Compound; Space group; System; experiment; Functional; Remark; Result
tetragonal AgCuSn; I4/mmm; (0 0 1) facet, 6.4 Å thick layer; -; PBEsol; doubtful: the k-mesh, or the interpolation on it, may be too coarse; density of states within about 0.2 eV of the Fermi level 0.226 states/eV per atom
rhombohedral CaSiTe3; R3m; nanosheet, 1-layer slab; -; PET-OMat-S (machine-learned potential); doubtful: it includes the strain energy of another functional's geometry; energy of formation -0.41 eV per atom
triclinic In2PO5; P-1; -; a = 5.22, b = 6.322, c = 6.789 Å (crystal structure determination, on the paper's own axes); PBEsol; -; "lattice constant a 5.256 Å; lattice constant b 6.374 Å; lattice constant c 6.829 Å"
orthorhombic Cd2HgSTe2; Imm2; (0 1 0) facet, 8.9 Å thick layer; -; PBEsol; -; calculated band gap 0.95 eV
tetragonal PbSnO2; P4/nmm; nanosheet, 4L; -; PBE+D3(BJ); -; "mean distance to the nearest neighbour 2.276 Å; height between the outermost atoms 17.15 Å; mean spacing of the layers 4.907 Å"
Al2PAs; R3m; (11-20) surface, 13.8 Å film; -; LDA; -; calculated band gap 0.82 eV
trigonal ScGe2SbS5; P3m1; -; -; revTPSS; -; hole mass (harmonic mean over directions) 0.589 m_e
MgHgS2; R3m; -; -; HSEsol; -; "calculated widest gap near the Fermi level 1.648 eV; calculated gap between filled and empty levels 1.648 eV"
rhombohedral PbCdI4; R-3m; neutral I vacancy (VI) (next to 3 Cd), periodic cell with 24 atoms; -; r²SCAN; doubtful: the moment doesn't fit the electron count, so bands are partly filled on this k-mesh; "net spin moment of the cell 0.778 μB; largest spin moment on one atom 0.068 μB"
Cs4PF; Pmn21; (100) surface, 5.7 Å film; -; WC; -; surface energy 0.19 J/m²
tetragonal HfO2; -; (1 0 0) facet, 3.6 Å thick layer; -; PBE; -; surface energy 0.87 J/m²
monoclinic Ni3Cd2Sn2; C2/m; (1 1 0) facet, 8.0 Å thick layer; -; PBEsol; -; calculated band gap 0.00 eV
monoclinic MgCuClBr3; Cm; nanosheet, 1-layer slab; -; PBE+D3(BJ); -; "largest spin moment on one atom 0.420 μB; density of states within about 0.2 eV of the Fermi level 0.389 states/eV per atom; spin polarisation near the Fermi level -42.12 %"
SnGe2SiO8; Imm2; -; -; PBE; doubtful: it includes the strain energy of another functional's geometry; energy of formation -1.77 eV per atom
rhombohedral CoF3; R-3c; (10-10) facet, 5.9 Å thick layer; -; PBE; not the ground state; surface energy 0.25 J/m²
antifluorite K2PtBr6; -; (1 1 1) facet, 6.1 Å thick layer; -; r²SCAN; -; electron affinity 4.75 eV